Calculated properties

## Na4HgAs2 [R-3m], in the Na4HgP2 lattice
DFT-LDA results
calculated energy gap: 0.7 eV

## Ga5AlP6 [C222]
GLLB-SC results
calculated energy gap: 2.6 eV

## SiIn [I-4m2]
PW91 results
calculated energy gap: 0.0 eV

## magnesium antimonate [P4_2/mnm]
DFT (PBE) results
calculated energy gap: 1.0 eV
experiment: optical gap = 4.05 eV (the middle of three measurements from 3.86 to 4.3 eV, at an unstated temperature)

## CaCd2P2 [P-3m1]
HSE06 hybrid DFT results
calculated energy gap: 1.7 eV
experiment: band gap = 1.58 eV (powder, photoluminescence)

## ordered Sc0.8In0.2N [R-3m]
r2SCAN meta-GGA results
calculated energy gap: 0.8 eV

## InGaPSb [P3m1], +1.2% biaxial strain in the (0001) plane
DFT (PBEsol) results
calculated energy gap: 0.0 eV

## yttrium monoaluminate [I4/mcm]
revPBE results
calculated energy gap: 3.8 eV